NbC in P63mc, on the lattice of NbN; PBE; DOS near EF (about ±0.2 eV) 0.610 states/eV per atom; Fermi-surface average of vF 4.251 10⁵ m/s
CuAlAsI, 2D form; PBEsol; DOS near EF (about ±0.2 eV) 0.531 states/eV per atom
K2TlIn in F-43m; AM05; DOS near EF (about ±0.2 eV) 0.206 states/eV per atom; Fermi-surface average of vF 6.042 10⁵ m/s
NbWTiS6, 2D form; PBE; DOS near EF (about ±0.2 eV) 0.481 states/eV per atom
L10 PtZn in P4/mmm, +2% biaxial strain in the (001) plane, other dimensions held; MS2; DOS near EF (about ±0.2 eV) 0.229 states/eV per atom; Fermi-surface average of vF 10.54 10⁵ m/s
Al4NPAs2 in P-42m, at 2 GPa; PBEsol (remark: doubtful); DOS near EF (about ±0.2 eV) 0.031 states/eV per atom
K2AuTlI6 in #123; r2SCAN; DOS near EF (about ±0.2 eV) 0.319 states/eV per atom
Sc3RuIr2P3 in #38, biaxially strained by -1% in the (010) plane; rVV10; DOS near EF (about ±0.2 eV) 0.512 states/eV per atom
molybdenum (Mo); PBE; DOS near EF (about ±0.2 eV) 0.624 states/eV per atom; Fermi-surface average of vF 7.857 10⁵ m/s
B2 FeCo; PBEsol; DOS near EF (about ±0.2 eV) 0.756 states/eV per atom; spin polarization near EF -61.77 %; max. atomic spin moment ms 2.697 μ_B; vs experiment: ordered moment 3 μB (B2, for Fe, ordered alloy, approximate value, polarised neutron diffraction)
Ge2Si2C in #160; PBE+D3(BJ); DOS near EF (about ±0.2 eV) 0.141 states/eV per atom
ReMoS2Se2 in #156; PBE; DOS near EF (about ±0.2 eV) 0.470 states/eV per atom
Li2AgBi in #225; r2SCAN; DOS near EF (about ±0.2 eV) 0.288 states/eV per atom; Fermi-surface average of vF 6.771 10⁵ m/s
Ca2PtZn in #38, [010] axis strained uniaxially by +1.6%; PBE; DOS near EF (about ±0.2 eV) 0.564 states/eV per atom; Fermi-surface average of vF 4.901 10⁵ m/s; ΔE vs. the undeformed cell 0.491 meV per atom; uniaxial stress σ (positive in tension) 0.597 GPa
AlB2-type yttrium diboride, uniaxially strained by +1.5% along [1-100], zero transverse strain; rSCAN; DOS near EF (about ±0.2 eV) 0.281 states/eV per atom; Fermi-surface average of vF 6.558 10⁵ m/s; ΔE vs. the undeformed cell 2.978 meV per atom; uniaxial stress σ (positive in tension) 5.298 GPa
CoPd in #187, keeping the CoAg lattice; PBEsol; DOS near EF (about ±0.2 eV) 1.114 states/eV per atom; Fermi-surface average of vF 3.289 10⁵ m/s; spin polarization near EF -72.06 %; max. atomic spin moment ms 2.041 μ_B; vs experiment: unstrained CoPd (alloy, Fm-3m): ordered moment 2 μB (for Co, neutron diffuse scattering)
MoGeSi in I4mm, +1.5% biaxial strain in the (001) plane, other dimensions held; LDA (remark: doubtful); DOS near EF (about ±0.2 eV) 0.130 states/eV per atom
nickel (Ni); LDA+SOC; DOS near EF (about ±0.2 eV) 1.610 states/eV per atom; Fermi-surface average of vF 2.857 10⁵ m/s; max. atomic spin moment ms 0.596 μ_B; vs experiment: ordered moment 0.6 μB (for Ni, reduced to saturation at 0 K)
CaNi2Ge2 in #139; PBEsol; DOS near EF (about ±0.2 eV) 0.615 states/eV per atom
LiLu2Pt in Fm-3m; r2SCAN; DOS near EF (about ±0.2 eV) 0.705 states/eV per atom; Fermi-surface average of vF 3.141 10⁵ m/s
ThNiPb in #189; r2SCAN+rVV10; DOS near EF (about ±0.2 eV) 0.615 states/eV per atom
lutetium nickel borocarbide (LuNi2B2C) in #139; PW91; DOS near EF (about ±0.2 eV) 0.496 states/eV per atom
CoAl7 in P2/m; PBE; DOS near EF (about ±0.2 eV) 0.469 states/eV per atom
HfMoN2 in P4/mmm, on the lattice of HfZrN2; LDA; DOS near EF (about ±0.2 eV) 0.707 states/eV per atom; Fermi-surface average of vF 4.651 10⁵ m/s